A 2D form of MoTaS4 was studied in DFT (r2SCAN) (remark: doubtful: the cell and its end members may not have kept one structure), where its enthalpy of mixing from the two-dimensional end members MoS2 and TaS2 of the same structure type equals 11.78 meV atom⁻¹.

Within DFT (PBEsol), Fe3TiN (space group Pm-3m) is found to have a mass density of 7.503 g cm⁻³, an average nearest-neighbor distance ⟨dNN⟩ of 2.005 Å and a mean interatomic distance between titanium and its 12 nearest neighbouring atoms of 2.618 Å.

Within r²SCAN+D4, Al2In3P3As2 (space group R3m) is found to have a CBM effective mass of 0.11 m_e.

Within DFT (PBEsol), Cd3TeO6 (space group P21/c) is found to have an a of 5.516 Å, a cell parameter along the b axis of 5.664 Å, a c-axis lattice parameter of 9.771 Å and a β angle of the conventional unit cell of 124.3 °. In experiments on it, a = 5.499, b = 5.639 Å (X-ray diffraction, on the paper's own axes).